Calculated properties

* monoclinic CoSb2 (P21/c): PBEsol calculated bandgap 0.0 eV; vs experiment: band gap = 0.17 eV (thermal gap)
* Ta2AsP (P-6m2), (11-20) surface, 10.1 Å film: PBE calculated bandgap 0.0 eV
* In$_{3}$NAs$_{2}$(100) surface (Imm2), 8.0 Å thick film: HSE03 calculated bandgap 1.3 eV
* cubic double perovskite BYNO(110) surface, 8.9 Å thick film: HSE06@PBE calculated bandgap 3.8 eV; vs experiment: bulk Ba2YNbO6 (Fm-3m): band gap = 3.8 eV (powder, diffuse reflectance)
* lanthanum lutetium oxide (LaLuO$_{3}$) (P3m1), (11$\bar{2}$0) surface plane, 7.5 Å thick film: HSE06 calculated bandgap 3.9 eV; vs experiment: LaLuO3 (Pnma): optical gap = 5.6 eV (at an unstated temperature, on a single crystal)
* Cs$_{6}$YSc$_{2}$As$_{3}$Se$_{3}$ (P$\bar{6}$2m): LDA calculated bandgap 0.0 eV
* Pt$_{4}$TeS$_{3}$Se$_{4}$, 2D sheet: HSE06 calculated bandgap 2.0 eV
* chalcopyrite copper gallium diselenide (I$\bar{4}$2d): PBE0+D3(BJ) calculated bandgap 1.7 eV; vs experiment: band gap = 1.68 eV (chalcopyrite)
* RbLaO$_{2}$(11$\bar{2}$0) surface (R$\bar{3}$m), 7.5 Å thick film: PBE+D3(BJ) calculated bandgap 2.1 eV
* WS2 (P63/mmc): HSEsol calculated bandgap 1.4 eV; vs experiment: band gap = 1.35 eV (indirect)
* AuCu$_{4}$(10$\bar{1}$1) surface (R$\bar{3}$m), 9.2 Å thick film: vdW-DF-C09 calculated bandgap 0.0 eV
* BiYO3 (P3m1), (11-20) surface, 3.8 Å film: HSE06@PBE calculated bandgap 4.7 eV; vs experiment: BiYO3 (defective fluorite-type cubic, Fm-3m): smallest direct gap = 3.6 eV (film, spectroscopic ellipsometry and optical transmission)
* Nb2VCN2 (I4/mmm), (001) surface, 6.7 Å film: PBE calculated bandgap 0.0 eV
* BiInSe$_{3}$ (R3m), 2D sheet, 3L: HSE06@PBE calculated bandgap 0.9 eV; vs experiment: BiInSe3 (alloy, R-3m): band gap = 0.85 eV (film, optical)
* Sn$_{2}$GeSeTe$_{2}$(11$\bar{2}$0) surface (P3m1), 8.5 Å thick film: HSE06@PBE calculated bandgap 0.9 eV
* NaAgO(110) surface (F$\bar{4}$3m), 6.0 Å thick film: HSEsol calculated bandgap 1.4 eV